Computed values

Q: What does r2SCAN+rVV10 give for GeSb2Te4 (GST-124) (R3m)?
A: The a-axis lattice constant is 4.247 Å, the unit cell dimension c is 42.01 Å, the mass density is 6.275 g/cc, the average nearest-neighbor distance is 2.970 Å and the average layer-to-layer distance is 14.00 Å.
When GeSb2Te4 (stable, layered, R-3m) is measured, the density is 6.467 g/cm³ (calculated from lattice parameters).

Task: estimate the PBEsol result for YAlGe (Cmcm).
Answer: a-axis lattice constant 4.029 Å, b lattice parameter 10.31 Å, unit cell dimension c 5.727 Å, mass density 5.261 g/cc, average nearest-neighbor distance 2.771 Å and shortest nearest-neighbor distance 2.700 Å
Experimentally, YAlGe (Cmcm) has a = 4.05, b = 10.44, c = 5.765 Å (cell quoted from a 1990 structure determination, on the paper's own axes).

Q: What does PBE give for ordered Hf0.5Zr0.5O2 (I-4m2)?
A: The a-axis lattice constant is 4.018 Å, the unit cell dimension c is 10.68 Å, the mass density is 6.428 g/cc, the average nearest-neighbor distance is 2.075 Å and the mean interatomic distance between hafnium and its 6 nearest neighbouring atoms is 2.091 Å.

Q: What does r2SCAN give for a Ge-on-In substitution (GeIn) (site 2 of 2) in In2GaAlAs4 (R3m) (x_Ge = 12.5%)?
A: The a-axis lattice constant is 4.162 Å, the unit cell dimension c is 40.74 Å, the mean dopant–neighbour distance over the 4 closest atoms is 2.508 Å and the volume change per atom is -0.434 %.